Computed values

Calculations on a (010)-oriented surface of AlIn2NP2 [No. 44] (t_film = 5.9 Å) with HLE16 yield an electron affinity of 5.10 eV.
Calculations on the (001) surface of ScBiO3 [P21/c] (11.3 Å film) with HISS yield an electron affinity of 1.90 eV.
With rev-vdW-DF2, we obtain for a (110)-oriented surface of LaCN2F [No. 11] (t_film = 6.3 Å) (remark: doubtful: the cells may differ in a second way, such as a distortion that only some of them made, so their differences needn't come from the stated change) an electron affinity of 2.05 eV.
With r²SCAN+rVV10, we obtain for a 2D slab of molybdenum ditelluride [No. 187] (number of layers: 2) an electron affinity of 3.91 eV. When MoTe2 (P63/mmc) is measured, the electron affinity is 4.14 eV (film, 5.6 nm, UPS valence edge combined with the Tauc gap).
With HSE06 hybrid DFT, we obtain for a (010)-oriented surface of yttrium cobalt bromide Y6CoBr10 [No. 2] (t_film = 8.0 Å) an electron affinity of 3.34 eV.
Calculations on a (100)-oriented surface of dicopper tin trisulfide [No. 36] (t_film = 11.4 Å) with DFT (PBEsol) yield an electron affinity of 4.60 eV.
With r2SCAN meta-GGA, we obtain for a thin film exposing the (001) face of cadmium hafnium fluoride CdHfF6 (thickness ~8 Å, Br replacing the outermost F atoms) an electron affinity of 4.34 eV.
Calculations on the (100) surface of Li2RaSnSe4 [I-42m] (3.6 Å film) with TASK yield an electron affinity of 2.92 eV.
With DFT (PBEsol), we obtain for a (100)-oriented surface of cesium uranate [No. 139] (t_film = 10.9 Å) an electron affinity of 2.35 eV.
With HSE06 hybrid DFT, we obtain for a 2D slab of cobalt rhenium oxide CoRe2O8 [No. 164] (1 ML) (remark: doubtful) an electron affinity of 4.71 eV.
With HSE06 hybrid DFT, we obtain for a (010)-oriented surface of thallium tantalum selenide TlTaSe3 [No. 62] (t_film = 3.6 Å) an electron affinity of 4.74 eV.
Calculations on a 2D slab of Bi5SbS3Te6 with WC (remark: doubtful) yield an electron affinity of 4.51 eV.
Calculations on the (010) surface of Ba2GeO2Te2 [P21/m] (15.9 Å film) with DFT (PBEsol) yield an electron affinity of 3.81 eV.
With TASK, we obtain for a 2D slab of ZnSbI [No. 63] (1 ML) an electron affinity of 3.51 eV.
Calculations on a (010)-oriented surface of K5H3F2 [No. 12] (t_film = 7.7 Å) with DFT (PBEsol) yield an electron affinity of 0.85 eV.
With r²SCAN+rVV10, we obtain for a 2D slab of Mg2SeI2 [No. 166] (number of layers: 2) an electron affinity of 3.24 eV.